{"formula": "AgCaH6Rh", "sg": "#216", "xc": "DFT-r2SCAN", "static dielectric constant": 10.7}
{"formula": "Br6Cu2Mo", "sg": "#148", "case": "under biaxial strain of -2.4% in the (0001) plane", "xc": "HSEsol", "maximum site-projected spin moment [μ_B]": 1.711}
{"formula": "HfTe", "sg": "#129", "xc": "HSE06+D3(BJ)", "remark": "doubtful: it relaxed to a cell whose proportions differ from the given one's by over 8%", "DOS within ~0.4 eV of EF [states/eV per atom]": 0.332}
{"formula": "HfMg2O4", "sg": "#12", "xc": "optB88-vdW", "average volume per atom [Å³/atom]": 12.9}
{"formula": "Au2BrI", "sg": "#113", "case": "ε_[110] = -0.5%, uniaxial", "xc": "evGW0@r2SCAN", "computed energy gap [eV]": 2.55}
{"formula": "BaCuFSe", "sg": "#129", "experiment": "a = 4.239, c = 9.122 Å", "xc": "DFT-HSE06", "cell parameter a [Å]": 4.242, "unit cell dimension c [Å]": 9.202, "ρ [g/cm^3]": 5.995, "average nearest-neighbor distance ⟨dNN⟩ [Å]": 2.592}
{"formula": "Ga3InO8Zn2", "sg": "#166", "xc": "DFT-PBEsol", "elastic modulus C33 [GPa]": 319.5, "elastic modulus C44 [GPa]": 66.48, "Hill-averaged Poisson ratio": 0.310, "polycrystalline P-wave velocity [km s⁻¹]": 6.574, "polycrystalline transverse sound velocity [km s⁻¹]": 3.448, "Debye temperature ΘD from the average sound velocity [K]": 517.2}
{"formula": "ZrTa2W3", "sg": "P2/m", "xc": "DFT-r2SCAN", "room-temperature resistivity [micro-ohm cm]": 18.1}
{"formula": "CuNi2Zr", "sg": "#119", "xc": "DFT-PBEsol", "elastic modulus C13 [GPa]": 129.7, "elastic modulus C33 [GPa]": 258.7, "elastic modulus C44 [GPa]": 83.16, "directionally averaged bare plasma frequency [eV]": 4.359, "bare in-plane plasma frequency ωp,ab [eV]": 4.912, "intraband plasma energy for polarisation parallel to the c axis [eV]": 2.958}
{"formula": "lithium boron nitride", "sg": "#136", "case": "at 15 gigapascals", "experiment": "Li3BN2 (P42/mnm) at ambient pressure: volume 9.45 Å³/atom (diffraction)", "xc": "DFT-PBEsol", "average volume per atom [Å³/atom]": 7.9}
{"formula": "ScSbCr2O6", "sg": "R3", "xc": "DFT-r2SCAN", "remark": "not the ground state", "formation enthalpy [eV per atom]": -2.39}
{"formula": "Co4Ga6NiPt", "sg": "#139", "case": "at 5 gigapascals", "xc": "PET-OMat-S (machine-learned potential)", "remark": "without LO-TO splitting", "highest Γ-point phonon frequency [cm-1]": 285}